HSE06 gives PbSn(BF4)F3 in P1, #1 a calculated band gap of 5.62 eV.

DD-r²SCANH with spin-orbit coupling gives Rb3Nb(O2)4 in I-42m a calculated band gap of 7.03 eV.

In the lab, TlCl (cubic, Pm-3m) shows a band gap of 3.2 eV. DD-r²SCANH with spin-orbit coupling predicts that thallium chloride in Cmcm, #63 has a calculated band gap of 3.65 eV.

r2SCAN predicts that Th2Zr3Si4 in P21/c has a calculated band gap of 0.00 eV.

r²SCAN+rVV10 predicts that Al2O2Se in Cmc21 has a calculated band gap of 2.49 eV.

r2SCAN predicts that Hf2Zr3S3 in P-6m2, #187 has a calculated band gap of 0.00 eV.

In the lab, Li2SrSiS4 (I-42m) shows a band gap of 3.94 eV (powder, 295 K, diffuse reflectance). HSE06 predicts that Li2SrSiS4 in I-42m, #121 has a calculated band gap of 3.78 eV.

In the lab, Zn3WN4 (Pmn21) shows a band gap of 4.0 eV (powder, diffuse reflectance). DD-r²SCANH with spin-orbit coupling predicts that Zn3WN4 in P63mc, #186 has a calculated band gap of 4.31 eV.

HSE06 gives BaLaAgCl6 in P3 a calculated band gap of 5.25 eV.

r²SCAN+rVV10 predicts that Ba2NBr in P-3m1 has a calculated band gap of 1.67 eV.

r²SCAN+D4 gives GaSiS in R-3m, #166 a calculated band gap of 1.42 eV.

G0W0 with spin-orbit coupling gives lithium gallium hydride in I-4, #82 a calculated band gap of 7.67 eV.

HSE06 gives ThTe2BrCl in P-1, #2 a calculated band gap of 0.77 eV.

r2SCAN gives Li2ZrTl in Fm-3m a calculated band gap of 0.00 eV.

When CsMgCl3 (P63/mmc) is measured, the band gap is 8.5 eV. HSE06 predicts that cubic perovskite cesium magnesium chloride has a calculated band gap of 5.50 eV.

HSE06 predicts that Be18NbWO22F3 in P1, #1 has a calculated band gap of 0.00 eV.

r2SCAN gives K5BN2Cl2 in Immm, #71 a calculated band gap of 1.14 eV.

r²SCAN+rVV10 gives Sr3Al2As4 in C2/c, #15 a calculated band gap of 1.48 eV.

HSE06 predicts that (HF)4(ClF) in I4, #79 has a calculated band gap of 5.25 eV.

HSE06 predicts that TlAg5CdSe4 in Cm, #8 has a calculated band gap of 0.87 eV.

HSE06 predicts that ordered Rb0.25K0.75Te in P-6m2, #187 has a calculated band gap of 1.00 eV.

Experimentally, InSe (R3m) has a band gap of 1.29 eV (γ). HSE06 gives gamma-InSe in R3m a calculated band gap of 1.15 eV.

HSE06 gives CsNaSn2O3 in R32, #155 a calculated band gap of 2.27 eV.

G0W0 with spin-orbit coupling gives Na3LuSb2F12 in P3, #143 a calculated band gap of 7.57 eV.